compound & space group & case & experiment & method & remark & result \\
\hline
ZnBa2Si2O7 (110) & C2/c & - & - & r2SCAN+rVV10 & about 2.9 eV less on a face of like energy & electron affinity Eea calculated with a semilocal XC functional 2.03 eV; E_vac − E_VBM (semilocal DFT) 6.78 eV \\
L12 Pd3Y (221) & Pm-3m & - & - & PBEsol & - & surface energy per unit area 1.8 J/m² \\
CaNiAl9 & P63/mmc & - & - & r²SCAN & - & elastic shear modulus 41 GPa; E-modulus 106 GPa \\
Nb5Ga4 & P63/mcm & (10-10) surface & - & r²SCAN & - & surface energy per unit area 2.0 J/m² \\
bismuth molybdenum oxide (Bi6MoO12) & R-3 & selenium interstitial (Se_i) & - & the study of a defect (r2SCAN, against HSE06's band edges) & - & defect formation energy (DFE) with EF at the center of the band gap, under defect-favoring growth conditions 1.51 eV; interstitial formation energy at mid-gap (elemental reference) 1.23 eV \\
rubidium yttrium oxide (Rb5YO4) & Pmmn & - & - & r²SCAN & - & particle elongation (Gibbs–Wulff construction) 1; flatness of the equilibrium crystal habit 1.49; Wulff area fraction of the main facet family 43 %; area-averaged γ of the equilibrium crystal shape (ECS) 0.31 J/m²; E_f of a 5 nm nanoparticle -1.742 eV per atom; sphericity Ψ of the equilibrium particle shape 0.88 \\
Mn3Co & Cmcm & (131) surface & - & r²SCAN & - & surface energy per unit area 2.2 J/m² \\
HfSn6Te8 & R-3 & (01-15) surface & - & r2SCAN+rVV10 & perhaps lowered by a distortion & surface energy per unit area 0.2 J/m² \\
lead terbium telluride (PbTb4Te3) & Pm-3m & - & - & r2SCAN+rVV10 & - & elastic shear modulus 37 GPa; E-modulus 94 GPa \\
ordered TiSn0.25Si1.75 & P-1 & - & - & r²SCAN & - & E_surf for the lowest-energy termination of the most easily formed face 0.95 J/m²; work function Φ for the most stable facet and termination 4.45 eV \\
lanthanum tungsten oxide (La2W2O9) & P-1 & sodium interstitial (Na_i) & - & the study of a defect (r2SCAN, against HSE06's band edges, with one trapped carrier's self-interaction removed) & - & defect formation energy (DFE) with EF at the center of the band gap, under defect-favoring growth conditions -0.09 eV; interstitial formation energy at mid-gap (elemental reference) -1.77 eV \\
zabuyelite (Li2CO3) & - & - & optical gap 7.5 eV (roughly, between 7.1 and 7.6 eV by the onset's assumed shape, at 295 K, by reflection electron energy loss spectroscopy) & DD-RSH-CAM & - & theoretical band gap Eg 10.9 eV \\
defect chalcopyrite Ga2HgSe4 & - & - & - & r2SCAN+rVV10 & - & ΔEf -0.6 eV per atom \\
calcium iron ruthenium silicide (Ca2FeRuSi2) & P-4m2 & - & - & r2SCAN+rVV10 & - & maximum on-site magnetic moment 2.25 μ_B; μ0M 0.00 T; magnitude of the spin polarization at the Fermi level 0.00 %; ferromagnetic stabilization energy relative to the lowest competing magnetic order -83 meV per magnetic atom \\
olivine Mg2GeO4 & - & scandium replacing germanium (Sc_Ge) & - & the study of a defect (r2SCAN, against HSE06's band edges, with one trapped carrier's self-interaction removed) & - & defect formation energy (DFE) with EF at the center of the band gap, under defect-favoring growth conditions 2.51 eV \\
Ag2In2Te3S & C2 & - & - & a fit to the RPA's screening (on r2SCAN's bands) & - & range-separation parameter μ 1.16 Å⁻¹ \\